First-principles data

In experiments on ZnSiAs2 (I-42d), the band gap is 1.7 eV.
Task: estimate the hybrid DFT (HSE06) result for chalcopyrite ZnSiAs2 (I-42d).
Answer: calculated bandgap energy 1.8 eV

Q: What does r2SCAN+U give for LiCoAsO4 (Pnma)?
A: The calculated bandgap energy is 3.0 eV.

Task: estimate the DFT (r2SCAN) result for N$_{2}$Nd$_{4}$S$_{3}$ (C2/m).
Answer: enthalpy of formation -2.1 eV/atom

Task: estimate the DFT (r2SCAN) result for the (221) surface of Mn3Pt5 (Cmmm).
Answer: CO adsorption energy (r2SCAN) -1.62 eV, r²SCAN ΔE$_{ads}$(C) 2.60 eV and r2SCAN adsorption energy of C relative to that of CO 4.22 eV

Task: estimate the RPBE result for Ti$_{3}$Al$_{2}$O (titanium aluminum oxide) (P4$_{1}$32) (remark: −1.21 eV and −0.92 eV on other faces).
Answer: RPBE adsorption energy of H -1.32 eV

Q: What does r2SCAN+rVV10 give for wurtsalt N$_{2}$ZnZr?
A: The calculated density is 6.29 g/cm^3, the energy relative to the most stable decomposition products is -53 meV/atom and the cohesive energy of the solid is 5.49 eV/atom.

Q: What does DFT (r2SCAN) give for HfRh$_{3}$B (hafnium rhodium boride) (Pm$\bar{3}$m)?
A: The shear modulus G is 111 GPa and the elastic modulus (E) is 289 GPa.

Q: What does DFT (r2SCAN) give for Pd$_{20}$Zn$_{3}$P$_{6}$ (palladium zinc phosphide) (Fm$\bar{3}$m)?
A: The enthalpy of formation is -0.5 eV/atom.